Q: What does optB88-vdW give for rock-salt TiN?
A: The bulk modulus is 280 GPa.
Experimentally, it has a bulk modulus of 282 GPa (powder, radial X-ray diffraction in a diamond-anvil cell at 54.7 degrees).

Q: What does PET-MAD-S 1.6 (machine-learned potential) give for B2 ScRu (Pm-3m) (+0.5% biaxial strain in the (001) plane)?
A: The volume is 16 Å³/atom.
Experimentally, unstrained ScRu (Pm-3m) has a volume of 16.43 Å³/atom (diffraction).

Q: What does PBEsol give for Ti2NbCN2 (I4mm)?
A: The elastic constant C33 is 610.2 GPa, the elastic constant C44 is 162.3 GPa, the Drude plasma energy (mean over directions) is 6.917 eV, the Drude plasma energy (in the basal plane) is 7.890 eV, the Drude plasma energy (along c) is 4.362 eV and the resistivity times mean free path, ρλ (mean over directions) is 7.807 10⁻¹⁶ Ω m².

Q: What does SCAN give for rhombohedral potassium beryllium antimonide (K$_{4}$BeSb$_{2}$) (R-3m, rhombohedral)?
A: The mean electron mass is 0.27 m_e.

Task: estimate the PET-OMAD-S (machine-learned potential) result for rutile-type SiO$_{2}$.
Answer: volume 8 Å³/atom
When SiO2 (P42/mnm) is measured, the volume is 7.77 Å³/atom (300 K, diffraction).

Q: What does r2SCAN give for orthorhombic strontium palladium selenide (Sr$_{2}$PdSe$_{3}$) (Immm, orthorhombic)?
A: The density of states within about 0.2 eV of the Fermi level is 0.412 states/eV per atom.

Task: estimate the r2SCAN result for trigonal hafnium tungsten silicide (HfWSi) (P3m1, trigonal).
Answer: bulk modulus 161 GPa

Q: What does GFN1-xTB (tight binding) give for trigonal gallium aluminum phosphide (GaAlP$_{2}$) (P3m1, trigonal)?
A: The volume is 22 Å³/atom.

Task: estimate the HSE06 result for orthorhombic BN (Fmm2, orthorhombic) (+1% biaxial strain in (010), no Poisson relaxation).
Answer: calculated band gap 4.6 eV
When unstrained BN (hexagonal, P63/mmc) is measured, the band gap is 6.4 eV (approximate).

Q: What does PET-OMat-S (machine-learned potential) give for trigonal tungsten tantalum nitride (WTaN$_{2}$) (P3m1, trigonal)?
A: The volume is 13 Å³/atom.

Task: estimate the r2SCAN result for cubic W (Im-3m, cubic).
Answer: density of states within about 0.2 eV of the Fermi level 0.390 states/eV per atom and mean Fermi velocity 8.568 10⁵ m/s

Task: estimate the PBE result for delta′-NbN (P6$_{3}$/mmc, hexagonal) (under biaxial strain of -1% in the (0001) plane).
Answer: volume 11 Å³/atom
Measurements on unstrained NbN (P63/mmc) find a volume of 10.55 Å³/atom (diffraction).